Q: What does r²SCAN give for FePd2Ni5 (C2/m)?
A: The volume is 12.1 Å³/atom.

Task: estimate the rev-vdW-DF2 result for monoclinic Te3As4 (C2/m).
Answer: volume 25.9 Å³/atom

Q: What does r2SCAN+SOC give for cubic Hf-Au-Zn compound HfAu2Zn (Fm-3m)?
A: The volume is 17.4 Å³/atom.

Task: estimate the HSE result for tetragonal Nb-Rh-In compound Nb2Rh2In (I4/mmm) (remark: doubtful: it relaxed to a cell whose proportions differ from the given one's by over 8%).
Answer: volume 16.8 Å³/atom

Q: What does GGA-PBEsol give for Na3Li2SbO5 (Cm)?
A: The volume is 12.1 Å³/atom.

Task: estimate the MACE-MPA-0 (machine-learned potential) result for tetragonal Co-Cu-Al compound Co2CuAl2 (I4/mmm) (remark: doubtful: it relaxed to a cell whose proportions differ from the given one's by over 8%).
Answer: volume 12.1 Å³/atom

Q: What does r²SCAN give for orthorhombic cesium rubidium sodium arsenide (CsRbNa4As2) (Pmm2)?
A: The volume is 32.8 Å³/atom.

Task: estimate the r2SCAN+D3(BJ) result for rhombohedral magnesium lutetium aluminum oxide (MgLuAlO4) (R3m).
Answer: volume 11.4 Å³/atom

Task: estimate the PET-OMat-S (machine-learned potential) result for tetragonal Nb-V-Cr-Co compound Nb3VCr2Co2 (I4mm).
Answer: volume 14.1 Å³/atom

Task: estimate the HSE result for tetragonal Zr-Nb-Ga compound Zr4NbGa3 (I4/mcm).
Answer: volume 19.2 Å³/atom

In experiments on CaNiGa2 (Cmcm), the volume is 18.29 Å³/atom (293 K, diffraction).
Task: estimate the SevenNet-l3i5 (machine-learned potential) result for orthorhombic Ca-Ni-Ga compound CaNiGa2 (Cmcm).
Answer: volume 18.3 Å³/atom

Q: What does r²SCAN give for orthorhombic Sc4AsSeS2 (Cmmm)?
A: The volume is 19.3 Å³/atom.

Task: estimate the PET-OMat-S (machine-learned potential) result for CaRh2Ge2 (P4/nmm).
Answer: volume 18.3 Å³/atom

Q: What does PET-MAD-S 1.6 (machine-learned potential) give for tetragonal Mg-Sc-Sn compound MgSc2Sn2 (P4/mbm)?
A: The volume is 23.4 Å³/atom.

Q: What does PET-OMat-S (machine-learned potential) give for hexagonal Sc-Au-In compound ScAuIn (P-62m)?
A: The volume is 20.9 Å³/atom.

Task: estimate the GGA-PBEsol result for trigonal magnesium tin cobalt fluoride (MgSnCoF6) (P312).
Answer: volume 13.8 Å³/atom

Task: estimate the GGA-PBEsol result for orthorhombic ScAsTe (Pnma).
Answer: volume 21.5 Å³/atom

When NaSbS2 (P-1) is measured, the volume is 23.95 Å³/atom (diffraction).
Q: What does r²SCAN give for monoclinic NaSbS2 (C2/c)?
A: The volume is 24.3 Å³/atom.

Q: What does PET-OMat-S (machine-learned potential) give for Hf4SnC2Se (P-6m2)?
A: The volume is 16.8 Å³/atom.

Q: What does MACE-MPA-0+D3(BJ) (machine-learned potential) give for trigonal Li2H6PtO6 (P-3)?
A: The volume is 7.4 Å³/atom.

Task: estimate the HSE result for Rb2Li2Zn2Te3S (C2).
Answer: volume 28.5 Å³/atom

Task: estimate the GGA-PBEsol result for TiCoNiAl5 (I4mm).
Answer: volume 13.5 Å³/atom

Q: What does GGA-PBEsol give for orthorhombic ordered Mo0.25W0.75Pt2 (Immm)?
A: The volume is 15.1 Å³/atom.

Q: What does r²SCAN give for hexagonal titanium germanide (Ti2Ge) (P6_3/mmc)?
A: The volume is 15.6 Å³/atom.

Q: What does GGA-PBEsol give for monoclinic Fe-Co-Ni compound FeCoNi2 (Pm) (remark: doubtful: it relaxed to a cell whose proportions differ from the given one's by over 8%)?
A: The volume is 10.6 Å³/atom.

Task: estimate the r²SCAN result for orthorhombic ordered MnAl1.5Ga1.5 (C222).
Answer: volume 14.8 Å³/atom

Task: estimate the GGA-PBEsol result for trigonal rubidium mercury thallium chloride (RbHgTlCl6) (P312).
Answer: volume 32.2 Å³/atom

Task: estimate the GGA-PBEsol result for trigonal Zr-Ni-Zn compound ZrNi3Zn2 (P-3m1).
Answer: volume 13.0 Å³/atom

Task: estimate the GGA-PBEsol result for LaZn2GeN (Cmcm).
Answer: volume 16.5 Å³/atom

Task: estimate the GGA-PBEsol result for tetragonal Ta2V2Cr7WMo4 (I-42m).
Answer: volume 13.6 Å³/atom

Experiment gives LiCl (Fm-3m) a volume of 17.00 Å³/atom (diffraction).
Q: What does MACE-MPA-0 (machine-learned potential) give for tetragonal lithium chloride (LiCl) (P4_2/mnm)?
A: The volume is 22.4 Å³/atom.

Q: What does r²SCAN give for stannite Ag2CdGeSe4 (I-42m)?
A: The volume is 26.4 Å³/atom.